First-principles data

[DFT (r2SCAN)] Li3LuF6 in Pmn21: formation energy from the elements = -3.62 eV per atom
[DFT (r2SCAN)] Zn2TiGeN4 in I-4, tetragonal: formation energy from the elements = -0.67 eV per atom
[DFT (r2SCAN)] Pt2Sn3 in P6_3/mmc, hexagonal: formation energy from the elements = -0.45 eV per atom
[r2SCANh] lutetium hafnate pyrochlore: formation energy from the elements = -3.79 eV per atom
[DFT-PBE] Sc3BTe in Pm-3m, cubic: formation energy from the elements = -0.58 eV per atom
[DFT (r2SCAN)] cesium hydrogen sulfide (CsHS) in P4/nmm, tetragonal: formation energy from the elements = -0.92 eV per atom; vs lab value: CsHS (Pm-3m): formation enthalpy -263.2 kJ/mol, or -0.9093 eV/atom
[DFT-PBE] PbI2 in P1: formation energy from the elements = -0.60 eV per atom; vs lab value: PbI2 (trigonal, P-3m1): formation enthalpy -175.5 kJ/mol (298 K)
[r2SCAN+rVV10] inverse perovskite Yb3PbO: formation energy from the elements = -1.76 eV per atom
[r2SCAN+rVV10] UAsTe in P4/nmm, tetragonal: formation energy from the elements = -0.98 eV per atom
[DFT (r2SCAN)] yttrium tantalate (YTaO4) in Cmc2_1, orthorhombic, treated as non-magnetic: formation energy from the elements = -3.47 eV per atom; vs lab value: YTaO4 (M' monoclinic, P2/c): formation enthalpy -2067 kJ/mol, or -3.571 eV/atom (powder, 298 K, oxide melt solution calorimetry with literature oxide enthalpies)
[DFT (r2SCAN)] Os5Cu3 in P-6m2: formation energy from the elements = 0.12 eV per atom
[DFT-PBE] NdTl in I41/amd: formation energy from the elements = -0.32 eV per atom
[r2SCAN+D4] IrSe2Br in P2_1/c, monoclinic: formation energy from the elements = -0.43 eV per atom
[DFT (r2SCAN)] cadmium indate (CdIn2O4) in P4_122, tetragonal, treated as non-magnetic: formation energy from the elements = -1.63 eV per atom
[DFT (r2SCAN)] TiPtAl in P6_3/mmc, hexagonal, treated as non-magnetic: formation energy from the elements = -0.98 eV per atom
[DFT-PBE] Li3Si in C2/m: formation energy from the elements = -0.17 eV per atom